crystal & space group & system & method & remark & result & observed \\
\hline
AuBe5-type ZrNi$_{5}$ & - & - & r²SCAN & - & atomic volume 12.2 Å³ per atom & - \\
Nb3Br8 & R-3m & - & r²SCAN & the highest polar mode's & TO phonon frequency at Γ 298 cm⁻¹ & - \\
hexagonal Laves phase GdRu$_{2}$ & - & - & vdW-DF3-opt2 & - & cell length a 5.233 Å; c-axis lattice parameter 8.941 Å & a = 5.271, c = 8.904 Å (MgZn2 type) \\
tephroite (Mn$_{2}$SiO$_{4}$) & - & - & r²SCAN & - & longitudinal sound speed 6.89 km/s; transverse speed of sound 3.49 km/s; Debye temp. 512 K & longitudinal speed of sound = 6.988 km/s (olivine, single crystal, 298 K, Hill average of single-crystal constants, resonance), transverse speed of sound = 3.634 km/s (300 K, isotropic average, from elastic constants), Debye temperature = 533 K (single crystal, from elastic constants, mean sound speed from measured single-crystal elastic constants) \\
tetragonal CsPb2Br5 & I4/mcm & - & rVV10 & - & cell length a 8.573 Å; c-axis lattice parameter 14.849 Å & a = 8.48, c = 15.25 Å (body-centered tetragonal, 300 K) \\
chalcopyrite-type ZnSnP$_{2}$ & - & - & rev-vdW-DF2 & without LO-TO splitting & top zone-centre optical mode 343 cm⁻¹ & - \\
K3SmGa3B12S12I & P6322 & - & PBE & - & cell length a 13.056 Å; c-axis lattice parameter 9.360 Å & a = 12.921, c = 9.318 Å (293 K, diffraction) \\
Ba3ZnSb2O9 & P63/mmc & - & RPBE & - & atomic volume 15.4 Å³ per atom & volume = 14.29 Å³/atom (diffraction) \\
B-type Sm$_{2}$O$_{3}$ & - & - & MS2 & - & atomic volume 14.7 Å³ per atom & volume = 14.97 Å³/atom (diffraction) \\
ZrNiSn half-Heusler & - & single point on the r2SCAN geometry & PBE0 & - & calculated electronic band gap 1.19 eV & band gap = 0.5 eV (half-Heusler, single crystal, angle-resolved photoemission spectroscopy) \\
α-Sm & R$\bar{3}$m & - & PBE0 & 4f moments left out & Sm spin magnetic moment m$_{s}$ 0.31 μB & ordered moment = 0.1 μB (rhombohedral, for Sm) \\
B2 PdIn & - & - & HSEsol & - & atomic volume 16.9 Å³ per atom & - \\
α-SnO & - & - & r²SCAN & - & cell length a 3.804 Å; c-axis lattice parameter 4.956 Å & a = 3.802, c = 4.836 Å (litharge type (B10), 299 K) \\
orthorhombic Li$_{2}$GeO$_{3}$ & Cmc2$_{1}$ & - & HSE06+D3 & - & polycrystalline shear modulus G 46.6 GPa; isotropic Young's modulus 118 GPa; effective isotropic Poisson ratio 0.262; elastic tensor component C$_{11}$ 144 GPa; elastic tensor component C$_{12}$ 53.4 GPa; elastic tensor component C$_{13}$ 54.8 GPa & - \\
Cs$_{2}$AgBiBr$_{6}$ double perovskite & - & - & r2SCANh & - & E$_{f}$ -1.33 eV atom⁻¹ & - \\
zircon-type TmPO$_{4}$ & - & - & HSE06+D3 & - & atomic volume 11.3 Å³ per atom & volume = 11.62 Å³/atom (diffraction) \\